Within vdW-DF3-opt1, Ca5Ir3S12 (P-62m) is found to have an electronic density of states near the Fermi level (within about 0.4 eV) of 0.669 states/eV per atom. Within WC, TlLiNaPO₄ (I4̄, No. 82) is found to have a formation energy from the elements of -2.05 eV per atom. In2AlGaS4 (P1) was studied in PBEsol, where its D_calc equals 4.018 g cm⁻³, its average nearest-neighbor distance ⟨d_NN⟩ equals 2.436 angstrom, its unit-cell edge length a equals 5.940 angstrom, its unit cell dimension b equals 6.022 angstrom, its unit-cell edge length c equals 6.729 angstrom and its mean S-site bond distance (CN = 2) equals 2.295 angstrom. ZrSr₂O₂Te₂ (I4/mmm, No. 139) was studied in LDA, where its elastic Debye temperature θ_D equals 332.6 K and its median energy of optical transitions equals 3.994 eV. Within OFR2, VPd2Au (R-3m) is found to have an electronic density of states near the Fermi level (within about 0.2 eV) of 0.876 states/eV per atom and a mean Fermi speed of 4.210 10⁵ m/s. Within r2SCAN, BiHg₃I₃ (Pm, No. 6) (-4.5% uniaxial strain along [010], other dimensions held) is found to have an energy difference ΔE with respect to the unstrained lattice of 7.973 meV/atom and an axial stress under uniaxial loading (tensile positive) of -1.418 GPa. CdCaOS (P6₃mc, No. 186) (+1.5% uniaxial strain along [0001]) was studied in r2SCAN, where its volume equals 19.8 A^3/atom. Within WC, Nb₂Ti₃C₄ (C2/m, No. 12) (remark: doubtful: it includes the strain energy of another functional's geometry) is found to have a formation energy from the elements of -0.87 eV per atom. Within LDA, Hf3Pt2NiAl3 (P-62m) (+2.4% uniaxial strain along [0001], other dimensions held) is found to have an electronic density of states near the Fermi level (within about 0.2 eV) of 0.335 states/eV per atom, an energy difference ΔE with respect to the unstrained lattice of 6.713 meV/atom and an axial stress under uniaxial loading (tensile positive) of 4.895 GPa. Within EAM (force field), AlCuZr (Imma, No. 74) (+3% uniaxial strain along [010], other dimensions held) is found to have an energy difference ΔE with respect to the unstrained lattice of 6.351 meV/atom and an axial stress under uniaxial loading (tensile positive) of 4.007 GPa. Within SevenNet-l3i5 (machine-learned potential), NiTiO3 (R32) (-1.5% biaxial strain in the (0001) plane) (remark: not the ground state) is found to have a volume of 10.1 A^3/atom. When unstrained NiTiO3 (R-3) is measured, the volume is 10.11 Å³/atom (diffraction). W₂Ta₅ (C2/m, No. 12) was studied in EAM (force field), where its lowest zone-center optical phonon frequency (negative if imaginary) equals 85.58 cm-1.